GGA-PBEsol gives SrHgGeSe$_{4}$ [No. 40] (under an applied pressure of 3 GPa) a V/N of 25.3 Å³/atom. Experiment gives SrHgGeSe4 (Ama2) at ambient pressure a volume of 27.61 Å³/atom (293 K, diffraction).

GGA-PBEsol predicts that Zr$_{2}$CrTi$_{2}$Mn [No. 63] has a V/N of 16.1 Å³/atom.

GGA-PBEsol predicts that Au$_{2}$CuSn$_{4}$ [No. 166] has a V/N of 22.3 Å³/atom.

r²SCAN+D3(BJ)-ATM gives La$_{2}$Rh$_{3}$Ag [No. 166] a V/N of 19.3 Å³/atom.

r²SCAN predicts that HfZrB [P2/m] has a V/N of 16.6 Å³/atom.

MACE-MPA-0 (machine-learned potential) predicts that MgYNi$_{2}$ [No. 194] has a V/N of 17.4 Å³/atom.

GGA-PBEsol predicts that MnPt$_{6}$Ni [No. 123] has a V/N of 14.2 Å³/atom.

r²SCAN gives Ba$_{2}$FeCu$_{3}$Ga$_{10}$ [No. 8] (under an applied pressure of 10 GPa) a V/N of 16.6 Å³/atom.

GGA-PBEsol predicts that Fe$_{3}$Mn$_{2}$Pt$_{4}$Au$_{3}$ [No. 10] has a V/N of 14.4 Å³/atom.

MACE-MPA-0 (machine-learned potential) gives CeMnFeGe$_{2}$ [No. 119] a V/N of 17.1 Å³/atom.

HSE06 predicts that Ni$_{3}$Ag$_{6}$InSb [No. 8] (uniaxially strained by +0.5% along [010]) has a V/N of 16.4 Å³/atom.

PET-MAD-S 1.6 (machine-learned potential) gives AlIn$_{5}$Sb$_{6}$ [No. 157] a V/N of 34.0 Å³/atom.